DFT results

Within r²SCAN, orthorhombic WTiSi2 (Pmm2, no. 25) is found to have a maximum distance from Ti to its first-shell neighbors of 3.067 Å. Within HSE06, AlSc3O6 (R3) (+3% uniaxial strain along [0001]) is found to have a theoretical smallest valence-to-conduction band gap at the same k-point of 6.314 eV. Within PET-OMat-S+D3(BJ) (machine-learned potential), orthorhombic ordered Mg0.5Zn0.5O (Pmc2_1, no. 26) (uniaxial [100] strain of +2%) (remark: without LO-TO splitting) is found to have a maximum zone-center phonon frequency (no LO-TO splitting) of 553 1/cm. Within r²SCAN, willemite-II trisilicon tetranitride (uniaxial [001] strain of -1%) is found to have a theoretical smallest valence-to-conduction band gap at the same k-point of 4.834 eV. In experiments on unstrained Si3N4 (cubic spinel, Fd-3m), the band gap is 4.8 eV (powder, soft X-ray absorption and emission spectroscopy). monoclinic CoPdNi2 (C2/m, no. 12) (uniaxial [100] strain of +1%) was studied in PBE, where its cell length a equals 8.563 Å, its b lattice parameter equals 2.599 Å, its c-axis lattice parameter equals 4.464 Å, its mass density equals 9.624 g/cm3, its average nearest-neighbor distance ⟨dNN⟩ equals 2.519 Å and its minimum first-shell coordination distance d_min of Co equals 2.522 Å. orthorhombic ordered GeSe0.5S0.5 (Pmc2_1, no. 26) (ε_biax = +2.4% in the (001) plane) was studied in LDA, where its theoretical Eg equals 1.08 eV. In experiments on unstrained GeSe0.5S0.5 (alloy, Pnma), the band gap is 1.38 eV (polarised absorption and photoreflectance). trigonal Cd4Mg2S3Se3 (P-3m1, no. 164) was studied in PBE, where its mean atomic volume equals 21.2 Å3/atom. Within PBE, trigonal Sc2AlN3 (P-3m1, no. 164) (uniaxial [0001] strain of +1.6%) is found to have a mean atomic volume of 10.6 Å3/atom. Within GW (G₀W₀@PBE), tetragonal SnO2 (tin(IV) oxide) (I-42d, no. 122) is found to have a theoretical smallest valence-to-conduction band gap at the same k-point of 4.261 eV. Experimentally, SnO2 (rutile, P42/mnm) has a band gap of 3.6 eV (direct, low temperature). Within GW (G₀W₀@PBEsol), CuPt-ordered In0.5Al0.5P is found to have a theoretical smallest valence-to-conduction band gap at the same k-point of 2.336 eV. When In0.5Al0.5P (alloy, F-43m) is measured, the smallest direct gap is 2.61 eV (film, 6e+17 carriers per cm³, p-type cladding layer in laser structure, photoreflectance). Within PET-OMAD-S (machine-learned potential), MgCuSn (F-43m) is found to have a formation enthalpy of -0.20 eV per atom. orthorhombic FeCoNi (Imm2, no. 44) was studied in EAM (force field) (remark: without LO-TO splitting), where its maximum zone-center phonon frequency (no LO-TO splitting) equals 265 1/cm. orthorhombic TiMo2Si6 (C222, no. 21) (sheared by +4.5% between the [010] and [001] axes) was studied in PET-MAD-S 1.6 (machine-learned potential), where its strain energy equals 11.50 meV atom⁻¹ and its shearing stress equals 6.195 GPa. rhombohedral Co3NiSi4 (R3, no. 146) was studied in revTPSS (remark: doubtful: it includes the strain energy of another functional's geometry), where its formation enthalpy equals -0.70 eV per atom. monoclinic ordered WS0.75Se1.25 (Pm, no. 6) was studied in MACE-MPA-0+D3(BJ) (machine-learned potential), where its mean atomic volume equals 19.8 Å3/atom. Within r²SCAN, orthorhombic Si3GeSn2 (Imm2, no. 44) (ε_biax = +2% in the (001) plane) is found to have a strain energy of 7.306 meV atom⁻¹ and an average in-plane stress (σxx + σyy)/2 (tensile > 0) of 2.334 GPa. Within PBE, hexagonal BaSrTi2S6 (P-6m2, no. 187) (remark: doubtful) is found to have a DOS near EF (about ±0.2 eV) of 0.222 states/eV per atom. Within PBE, trigonal LaScO3 (lanthanum scandium oxide) (P3m1, no. 156) is found to have a directionally averaged hole effective mass (harmonic mean) of 1.929 m0. Within PBE, orthorhombic CaTaNb2O6 (Amm2, no. 38) is found to have a mean atomic volume of 12.8 Å3/atom. Within LDA, delta-tantalum(III) nitride (Fm-3m, no. 225) is found to have a K0 of 373 GPa. Experimentally, TaN (phase not stated) has a bulk modulus of 288 GPa. Within PBE, NaLaHf2O6 (P4/mmm) is found to have a Voigt–Reuss–Hill shear modulus of 85.06 GPa, an aggregate Young's modulus Y (VRH) of 218.4 GPa, an elastic modulus C11 of 323.8 GPa, an elastic modulus C12 of 64.58 GPa and an elastic modulus C13 of 99.50 GPa. Within PW91, orthorhombic ordered PtGe0.5Si0.5 (Pmn2_1, no. 31) (ε_biax = +1% in the (010) plane) is found to have a theoretical Eg of 0.00 eV. Within HSE06@PBE, BaSrOSe (P4/mmm) is found to have a theoretical Eg of 3.24 eV. monoclinic Si4CGe3 (Pm, no. 6) (+3.6% axial strain along [001] at fixed cross-section) was studied in PET-MAD-S 1.6 (machine-learned potential), where its strain energy equals 15.80 meV atom⁻¹ and its uniaxial stress (tension positive) equals 7.338 GPa. Within PBEsol, B2 nickel monoaluminide (Pm-3m, no. 221) (at 8 GPa) is found to have a mean atomic volume of 11.2 Å3/atom. As measured, NiAl (Pm-3m) at ambient pressure has a volume of 11.96 Å³/atom (diffraction). Within PET-OMat-S (machine-learned potential), monoclinic ordered Ge0.4375Si0.5625 (Pm, no. 6) (ε_biax = -2.4% in the (010) plane) is found to have a strain energy of 13.61 meV atom⁻¹ and an average in-plane stress (σxx + σyy)/2 (tensile > 0) of -4.235 GPa. Within r²SCAN, monoclinic LaLuTaNbO8 (P2, no. 3) (ε_biax = -2% in the (010) plane) is found to have an electron band mass of 2.58 m0. hcp elemental rubidium (P6_3/mmc, no. 194) was studied in PBE, where its K0 equals 3 GPa. In experiments on Rb (phase not stated), the bulk modulus is 2.7 GPa (single crystal, 170 K, derived from single-crystal elastic constants). rhombohedral elemental antimony was studied in PBE, where its mean atomic volume equals 31.5 Å3/atom. Experiment gives it a volume of 30.21 Å³/atom (299 K, diffraction). Within PBEsol, a 2D sheet of MoSe2 (molybdenum(IV) selenide) is found to have a cell length a of 3.267 Å, an average nearest-neighbor distance ⟨dNN⟩ of 2.515 Å, a geometric thickness (center to center of the outermost atoms) of 3.329 Å, a minimum first-shell coordination distance d_min of Mo of 2.515 Å and a maximum distance from Mo to its first-shell neighbors of 2.515 Å. cubic PbI4 (plumbic iodide) (P-43m, no. 215) was studied in r2SCAN+D3(BJ), where its mean atomic volume equals 44.9 Å3/atom. Within PBE+D3(BJ), hexagonal LiAuS (P6_3/mmc, no. 194) (remark: doubtful: it relaxed to a cell whose proportions differ from the given one's by over 8%) is found to have a lowest zone-center optical phonon frequency (negative if imaginary) of -99.69 1/cm.